DFT results

Q: What does GGA-PBEsol give for CoAg2Cu2 (R3m) ((0001) in-plane biaxial strain of +1.5%, no out-of-plane cell relaxation) (remark: doubtful)?
A: The energy relative to the unstrained cell is 6.196 meV/atom.

Task: estimate the GGA-PBE result for ZrNiGe2Si2 (F222).
Answer: formation energy -0.1 eV per atom

Task: estimate the CHGNet 0.3.0 (machine-learned potential) result for CsCl-type LaHg (Pm-3m) ((001)-plane biaxial strain: +3%) (remark: without LO-TO splitting).
Answer: highest zone-center phonon 60 cm⁻¹

Q: What does DFT-LDA give for Bi2Te2Se (R-3m) ((0001)-plane biaxial strain: -1.5%)?
A: The volume is 31 Å³ per atom.

Task: estimate the GGA-PBE result for TaNbV2N4 (Pm) (under uniaxial strain of +1.5% in the [100] direction, other dimensions fixed).
Answer: mean distance to the nearest neighbour 2.124 Å, shortest distance from V to its first shell of neighbours 2.066 Å and longest distance from V to its first shell of neighbours 2.263 Å

Task: estimate the PET-OMat-S (machine-learned potential) result for Sn2Pb2Se3Te (Pmmm) (remark: without LO-TO splitting).
Answer: highest zone-center phonon 139 cm⁻¹

Q: What does GGA-PBEsol give for TiSiO4 (Cmmm) (using the SnSiO4 cell parameters)?
A: The calculated band gap is 0.9 eV.

Q: What does HSE06 hybrid DFT give for CrPtS4 (P2/m) ((100)-plane biaxial strain: +3%)?
A: The largest spin moment on one atom is 2.846 μB.

Task: estimate the r2SCAN meta-GGA result for TiAl3 (C2/m).
Answer: density of states within about 0.2 eV of the Fermi level 0.497 states/eV per atom

Task: estimate the PBE+D3 result for orthorhombic perovskite MgGeO3 (uniaxial strain ε = +3% along [001]).
Answer: hole mass (harmonic mean over directions) 1.276 m_e, energy relative to the unstrained cell 7.035 meV/atom and uniaxial stress, positive in tension 7.553 GPa

Q: What does PET-OMat-S (machine-learned potential) give for cubic LiRhO2 (remark: without LO-TO splitting)?
A: The highest zone-center phonon is 503 cm⁻¹.

Q: What does GGA-PBEsol give for Cs4LiAgV2O8 (Cm) (-1.5% uniaxial strain along [100])?
A: The calculated band gap is 3.1 eV.

Task: estimate the rev-vdW-DF2 result for WMo3Se6Te2 (P3m1) (under uniaxial strain of +2% in the [1-100] direction, other dimensions fixed).
Answer: mean distance to the nearest neighbour 2.579 Å, shortest distance from Se to its first shell of neighbours 2.545 Å and longest distance from Se to its first shell of neighbours 2.575 Å

Task: estimate the HSEsol result for HgCd4S4Se (I-4m2).
Answer: calculated band gap 1.6 eV

Q: What does r2SCAN meta-GGA give for In6Se7 (P2_1/m) (uniaxial strain ε = -0.8% along [010])?
A: The volume is 26 Å³ per atom.
Experiment gives unstrained In6Se7 (P21) a volume of 25.55 Å³/atom (diffraction).

Q: What does r2SCAN meta-GGA give for Sn2ZrTiO6 (R3m)?
A: The formation energy is -2.6 eV per atom.